DFT results

## KMnO₄ (potassium manganese oxide) (Pnma, no. 62), temperature: 800
PET-MAD, by classical dynamics at 300 K results
linear thermal expansion coefficient at 300 K from molecular dynamics with a universal interatomic potential: 53.9 ×10⁻⁶ K⁻¹

## SbSeI (Pnma, no. 62)
DD-RSH-CAM with spin-orbit coupling results
computed DD-RSH-CAM Eg(min. direct) − Eg(fundamental): 0.03 eV

## SrP2O6 (C2)
DFT-r2SCAN results
cell volume per atom: 14.2 Å3/atom
experiment: SrP2O6 (P21/c): volume = 13.76 Å³/atom (diffraction)

## ZrAsS (P4/nmm)
DFT-r2SCAN results
net magnetic moment μ: 0.00 μB/atom